First-principles data

At the DFT (PBEsol) level, AuScTi2O6 in Pmm2 shows a crystallographic density Dx of 6.074 g/cm^3, a mean nearest-neighbor separation of 1.916 Å, a lattice parameter a of 3.877 Å, a lattice parameter b of 8.095 Å, a c lattice constant of 3.777 Å and an average nearest-neighbor distance at the 6-coordinate Ti site of 1.986 Å.
At the DFT-LDA level, CdSe2O5 in C2/c shows an average electron effective mass of 0.80 m_e.
According to B3LYP, scheelite-type thallium pertechnetate has a calculated Eg^dir of 3.474 eV.
At the DFT (PBEsol) level, a two-dimensional (2D) nanosheet of GeSb2S4 shows a mean in-plane stiffness (2D Young's modulus) of 96.79 N/m.
At the CHGNet 0.3.0 (machine-learned potential) level, ordered Mg0.5Zn0.5O in R-3m ([0001] axis strained uniaxially by -2%) shows a strain energy per atom of 2.554 meV atom⁻¹ and a stress along the uniaxial loading direction (positive for tension) of -4.028 GPa.
According to MACE-MPA-0 (machine-learned potential), ordered Sn0.125Si0.375Ge0.5 in Amm2 (biaxial ε∥ = +1.2%, (010) plane) has a volume per atom of 23.7 Å3/atom.
At the optB88-vdW level, BiSc3Se2Te4 in R3m (remark: doubtful: it includes the strain energy of another functional's geometry) shows an E_f of -1.15 eV per atom.
At the DFT (PBE) level, CoAgCu2 in P4/mmm shows a density of states within about 0.2 eV of the Fermi energy of 0.798 states/eV per atom, a spin polarisation near the Fermi level of -67.42 % and a maximum local spin moment of 1.644 Bohr magnetons.
According to DFT-LDA, ScNiP in F-43m has a volume per atom of 14.4 Å3/atom.
According to r2SCAN meta-GGA, TiAl2 in Fm-3m (remark: without LO-TO splitting) has a highest phonon wavenumber at q = 0 (without LO–TO splitting) of 326 cm⁻¹.
According to r²SCAN+rVV10, pyrochlore Lu2Ti2O7 in Fd-3m has a volume per atom of 11.3 Å3/atom.
According to DFT (PBE), GaScInN3 in P3m1 has a crystallographic density Dx of 6.561 g/cm^3, a mean nearest-neighbor separation of 2.232 Å, a lattice parameter a of 3.203 Å, a c lattice constant of 7.733 Å and an average nearest-neighbor distance at the 6-coordinate Ga site of 2.198 Å.
At the DFT (PBE) level, CuMnO2 in P4/mmm (at a pressure of 3 GPa) shows a total magnetic moment per atom of 0.00 μ_B/atom.
At the DFT (PBE) level, Fe3CoPt3Ni5 in Pmm2 (+2% biaxial strain in the (001) plane) shows a density of states within about 0.4 eV of the Fermi energy of 0.820 states/eV per atom, a spin polarisation near the Fermi level of -54.86 % and a maximum local spin moment of 3.059 Bohr magnetons.
When Si (Fd-3m) is measured, the volume is 20.02 Å³/atom (diffraction). According to DFT (PBEsol), 4H-Si in P63/mmc has a volume per atom of 20.0 Å3/atom.
At the PW91 level, Ca3TiCAs2 in P-6m2 shows a total magnetic moment per atom of 0.16 μ_B/atom.
At the r2SCAN meta-GGA level, Mo4Cr2TlO17 in P-3m1 shows a total magnetic moment per atom of 0.12 μ_B/atom.
At the DFT (PBEsol) level, ordered Ge0.25Si0.75O2 in P-4 (remark: doubtful) shows an orientationally averaged effective hole mass (harmonic average) of 5.601 m_e.
According to DFT (PBE), purple plague (AuAl2) (remark: without LO-TO splitting) has a highest phonon wavenumber at q = 0 (without LO–TO splitting) of 253 cm⁻¹.
According to PET-OMAD-S (machine-learned potential), BeGeBi2 in P3m1 has a wavenumber of the lowest-lying optical phonon at the Brillouin zone centre (negative if imaginary) of 29.94 cm⁻¹.
According to DFT-LDA, a two-dimensional (2D) nanosheet of Nb2Mo2S5Se3 (+3% in-plane biaxial strain) has a calculated bandgap energy of 0.00 eV.
At the rev-vdW-DF2 level, ZnSnO2 in P21/m shows a wavenumber of the lowest-lying optical phonon at the Brillouin zone centre (negative if imaginary) of 63.35 cm⁻¹.
At the DFT (PBEsol) level, Ni4N in Pm-3m (-1% biaxial strain in the (110) plane) shows a volume per atom of 9.9 Å3/atom.
At the DFT (PBEsol) level, Cu2OS in R-3m shows a calculated bandgap energy of 0.00 eV.
At the GFN1-xTB (tight binding) level, Sn3PbGe4Si4 in Cm ([010] axis strained uniaxially by +0.5%) shows a volume per atom of 26.6 Å3/atom.
At the HSE06@PBE level, In2ClBr in P4/mmm shows a calculated Eg^dir of 1.700 eV.
According to DFT (PBEsol), barium indium tantalate in P4/mmm (biaxial ε∥ = -1%, (110) plane) (remark: doubtful) has an orientationally averaged effective hole mass (harmonic average) of 0.621 m_e.
According to PET-OMAD-S+D3(BJ) (machine-learned potential), Li8HfO6 in R-3 (+2.4% equibiaxial strain in (11-20), other strain components zero) has a strain energy per atom of 7.387 meV atom⁻¹ and an average in-plane normal stress (+ tensile, − compressive) of 5.596 GPa.
According to DFT (PBE), TaCrC2 in P4/mmm has a total magnetic moment per atom of 0.54 μ_B/atom.
According to PBE+D3(BJ), PbSnI6 in R3 (+0.75% shear deformation between [1-100] and [0001]) has a mean nearest-neighbor separation of 2.946 Å, a minimum distance from Sn to its nearest neighbors of 2.904 Å and a longest Sn–X distance (X = first-shell neighbor) of 2.920 Å.
At the PBE+U level, Ca6Mn3FeO12 in R32 shows a volume per atom of 12.1 Å3/atom.
At the PBE0 level, La4MgOS6 in P63mc ([0001] axis strained uniaxially by +1%) shows a calculated bandgap energy of 4.58 eV.